Computed values

Compound	Space group	System	Theory	Remark	Result	observed
FeO3	Pm-3m	-	r2SCAN	-	bulk elastic modulus 138 GPa	-
In2HfO5	P-1	-	r2SCAN	-	computed energy band gap 2.57 eV	-
KBa3La4V8O24	P4/mmm	(001) surface	r2SCAN	-	surface energy σ 1.07 J/m^2	-
CaRu2Ge2	I4/mmm	-	r2SCAN	-	ρ_calc 7.13 g cm⁻³; energy above the convex hull of competing phases -78 meV/atom; cohesive energy 5.05 eV atom⁻¹; N(EF) 0.38 per eV per atom	-
Y2Mn2Te5	P6_3/mmc	-	r2SCAN+rVV10	-	cell volume per atom 32.7 Å3/atom	-
LiFe3Pd4Al8	R-3m	-	r2SCAN	-	maximum local magnetic moment 1.96 μB; magnetization 0.00 T; absolute spin polarisation at the Fermi level 0.00 %; energy change from FM to the most stable non-FM ordering -96 meV per magnetic atom	-
Mn2SiO6	C2/m	-	r2SCAN+U	-	bulk elastic modulus 208 GPa	-
Li2Hg2O2(O2)	P-1	-	r2SCAN	-	heat of formation -0.90 eV atom⁻¹	-
FeF3	Cmcm	-	r2SCAN+U	-	bulk elastic modulus 59 GPa	FeF3 (R-3c): bulk modulus 14 GPa (time-of-flight neutron powder diffraction to 8.28 GPa)
Mn2Au3Si	P4/nmm	-	r2SCAN	-	cell volume per atom 16.2 Å3/atom	-
FeNb5O14	P1	-	r2SCAN	the magnetic order is undecided	net magnetization 0.08 μB/atom	-
SiOI2	Pna2_1	-	diffusion Monte Carlo on cohesion (with LDA's fixed nodes)	-	E_coh (DMC) 3.94 eV atom⁻¹	-